DFT results

Within PET-MAD-S 1.6 (machine-learned potential), TiAl3-type TaPt3 is found to have a shear modulus (Hill average) of 108.2 GPa, a Young's modulus (Hill average) of 279.3 GPa, an elastic constant C11 of 317.4 GPa, an elastic constant C12 of 175.5 GPa, an elastic constant C13 of 163.0 GPa and an elastic constant C33 of 366.2 GPa. Ti2WAl5 [Pmm2] was studied in r²SCAN, where its electron-phonon coupling constant λ equals 0.496 and its electrons' mean free path at 300 K equals 5.006 nm. InBiSe2 [R3m] was studied in PET-OMAD-S (machine-learned potential), where its shear modulus (Hill average) equals 13.51 GPa, its Young's modulus (Hill average) equals 36.09 GPa, its elastic constant C11 equals 48.71 GPa, its elastic constant C12 equals 26.38 GPa, its elastic constant C13 equals 30.43 GPa and its elastic constant C33 equals 61.81 GPa. MgCdO2 [R3m] was studied in PBEsol+D3(BJ), where its lowest optical phonon at the zone centre (negative if imaginary) equals 77.98 cm⁻¹. Within PET-OMat-S (machine-learned potential), Hf2CdN [Cmcm] is found to have a volume of 17 Å³ per atom. orthorhombic NiAgCu3 [Imm2, No. 44] was studied in r²SCAN, where its density of states within about 0.2 eV of the Fermi level equals 0.417 states/eV per atom. Within r²SCAN, cubic Nb2MnRu [Fm-3m, No. 225] (remark: doubtful) is found to have a density of states within about 0.2 eV of the Fermi level of 0.729 states/eV per atom. Within vdW-DF, Cu2HgSnS4 [I-42m] (-2% uniaxial strain along [110]) is found to have an energy relative to the unstrained cell of 1.747 meV/atom and a uniaxial stress, positive in tension of -1.178 GPa. B-type Sc2O3 (uniaxially strained by +1.5% along [001]) was studied in r2SCAN+rVV10, where its volume equals 11 Å³ per atom. Measurements on unstrained Sc2O3 (Ia-3) find a volume of 11.92 Å³/atom (diffraction). Within HISS, La2CuPS5 [Ima2] is found to have a mean electron mass of 0.57 electron masses. BiAsO4 [I41/a] (-1.5% biaxial strain in the (110) plane, other dimensions held) was studied in r²SCAN (remark: without LO-TO splitting), where its top optical phonon equals 828 cm⁻¹. Within LDA, tetragonal LaCo2SiGe [I4mm, No. 107] (remark: doubtful: it includes the strain energy of another functional's geometry) is found to have an energy of formation of -0.7 eV per atom. Within evGW0@PBEsol, Rb2LiIrO6 [Fm-3m] is found to have an onset of strong absorption (10 per μm) of 2.330 eV, a reflectance at 589 nm of 33.41 %, a refractive index at 589 nm of 3.715, an extinction coefficient at 589 nm of 0.288, a refractive index at 193 nm of 1.689 and an extinction coefficient at 193 nm of 0.003. Within MS-PBEl, orthorhombic GaBAsSb [I2_12_12_1, No. 24] is found to have a volume of 20 Å³ per atom. trigonal La3ScS6 [P3m1, No. 156] was studied in PBEsol, where its hole mass (harmonic mean over directions) equals 0.561 m_e, its shear modulus (Hill average) equals 15.86 GPa, its Young's modulus (Hill average) equals 44.08 GPa, its elastic constant C11 equals 97.88 GPa and its elastic constant C12 equals 73.68 GPa. MnP-type PtSi was studied in r2SCAN-L, where its density of states within about 0.2 eV of the Fermi level equals 0.249 states/eV per atom.